First-principles data

Task: estimate the HSE result for a (10$\bar{1}$0) surface slab of Y$_3$Sb$_2$Te (film thickness ~11 Å, {211}-oriented with respect to the parent cubic axes).
Answer: density of states within about 0.2 eV of the Fermi level 0.542 states/eV per atom

Task: estimate the MS-B86bl result for a (010)-oriented surface of Cu$_3$O$_2$F$_2$ (space group P2$_1$/c, No. 14) (12.0 Å thick film).
Answer: net moment 0.43 μB per atom

Task: estimate the r²SCAN result for a (101)-oriented surface of Zr$_2$Sn (space group I4/mcm, No. 140) (8.7 Å thick film).
Answer: mean distance to the nearest neighbour 2.937 Å, distance between the film's outermost nuclei 7.267 Å and shortest distance between two atoms 2.908 Å

Q: What does DD-RSH-CAM give for ScSbTe$_3$ (space group Pnma, No. 62)?
A: The calculated widest gap near the Fermi level is 1.140 eV and the calculated gap between filled and empty levels is 1.140 eV.

Task: estimate the HSE result for a (101)-oriented surface of Zn$_2$GeTe$_4$ (space group I$\bar{4}$2m, No. 121) (16.0 Å thick film).
Answer: surface energy 0.22 J/m²

Task: estimate the GGA-PBEsol result for Sc$_5$Ir$_4$Ga (space group P4/mmm, No. 123) (remark: doubtful: the cell is unstable against strain in DFT).
Answer: elastic constant C11 110.2 GPa, elastic constant C12 223.8 GPa, elastic constant C13 113.9 GPa, elastic constant C33 207.3 GPa and elastic constant C44 86.08 GPa

Q: What does HSE give for Sc at the Cu position (ScCu) (site 1 of 2) in kesterite CZGS (space group I$\bar{4}$, No. 82) (substitution level 1/8) (remark: doubtful: the moment doesn't fit the electron count, so bands are partly filled on this k-mesh)?
A: The calculated widest gap near the Fermi level is 1.389 eV, the calculated gap between filled and empty levels is 0.000 eV, the net spin moment of the cell is 1.25 μB and the largest spin moment on one atom is 0.380 μB.
Experimentally, undoped Cu2ZnGeS4 (I-4) has a band gap of 2.25 eV (single crystal, spectroscopic ellipsometry at room temperature).

Task: estimate the r²SCAN result for Li$_6$Nb$_2$PO$_6$ (space group P1, No. 1) (long dopant–dopant distance).
Answer: lattice constant a 7.138 Å, lattice constant b 6.629 Å, lattice constant c 8.477 Å and shortest distance between the two P atoms 4.413 Å

Q: What does HSE give for a neutral vacant Fe site (VFe) (next to 5 Ni and 7 Pt) in Fe$_3$Pt$_4$PdNi$_4$ (space group Pm, No. 6) (24-atom supercell, elemental reference states) (remark: doubtful: it includes the strain energy of another functional's geometry)?
A: The defect formation energy is 1.80 eV.

Task: estimate the SOGGA result for C substituting for P in Sr4PSe2 (space group P21/m) (1 in 4) (remark: doubtful: it includes the strain energy of another functional's geometry).
Answer: substitution energy 4.34 eV

Task: estimate the r²SCAN result for a (10$\bar{1}$0)-oriented surface of TaNiSi (space group P$\bar{6}$2m, No. 189) (15.9 Å thick film).
Answer: mean distance to the nearest neighbour 2.405 Å, distance between the film's outermost nuclei 14.74 Å and shortest distance between two atoms 2.307 Å

Task: estimate the PET-OMat-S (machine-learned potential) result for a neutral Te vacancy in a sheet of InTe (36-atom cell, In-rich).
Answer: defect formation energy 1.35 eV

Task: estimate the r²SCAN result for a neutral Au vacancy in MnRh4AuGa2 (space group P4/mmm) (32-atom cell, from the pure elements) (remark: doubtful: it includes the strain energy of another functional's geometry).
Answer: defect formation energy 1.06 eV

Q: What does GGA-PBEsol give for neutral S on the Hg site (SHg) (site 2 of 3) in MgCdHg$_6$S$_8$ (space group P$\bar{4}$2m, No. 111) (32-atom supercell, elemental reference states)?
A: The defect formation energy is 2.10 eV.

Task: estimate the optB86b-vdW result for MgRuNiGa (space group F$\bar{4}$3m, No. 216).
Answer: density of states within about 0.2 eV of the Fermi level 0.411 states/eV per atom and mean Fermi velocity 5.414 10⁵ m/s

Task: estimate the PET-OMat-S (machine-learned potential) result for Zr$_3$Ti$_2$Ag (space group P4/mmm, No. 123).
Answer: volume 20.3 Å³ per atom

Task: estimate the PET-OMAD-S (machine-learned potential) result for a neutral vacant Pd site (VPd) in Pd$_2$Au$_8$Al (space group P$\bar{1}$, No. 2) (33-atom supercell, elemental reference states).
Answer: defect formation energy 0.97 eV

Task: estimate the MACE-MPA-0 (machine-learned potential) result for Nb$_4$CrN$_5$ (space group I4/m, No. 87).
Answer: shear modulus (Hill average) 45.82 GPa, Young's modulus (Hill average) 130.0 GPa, elastic constant C11 346.9 GPa, elastic constant C12 279.9 GPa, elastic constant C13 149.8 GPa and elastic constant C33 542.2 GPa

Q: What does GGA-PBEsol give for a (100)-oriented surface of SrPd$_2$GaSi (space group P4/nmm, No. 129) (8.6 Å thick film) (remark: doubtful)?
A: The density of states within about 0.2 eV of the Fermi level is 0.669 states/eV per atom.

Task: estimate the DFT-LDA result for Ti$_2$CrRh (space group P4/mmm, No. 123).
Answer: energy of formation -0.49 eV per atom

Task: estimate the GGA-PBEsol result for a (001)-oriented surface of RbInPo (space group Cmcm, No. 63) (11.0 Å thick film).
Answer: ionization potential 3.45 eV

Q: What does TM give for the (100) surface of BaMgAu2Zn (space group I-4m2) (8.7 Å film) (remark: doubtful)?
A: The density of states within about 0.2 eV of the Fermi level is 0.562 states/eV per atom.

Task: estimate the HSE result for Na at the Hf position (NaHf) in hafnium tritelluride (space group P2$_1$/m, No. 11) (substitution level 1/8) (remark: doubtful: it includes the strain energy of another functional's geometry).
Answer: substitution energy 2.92 eV

Task: estimate the HSE result for a (100)-oriented surface of Pb$_3$Sn$_2$SeTe$_4$ (space group I4/mmm, No. 139) (8.9 Å thick film).
Answer: surface energy 0.19 J/m²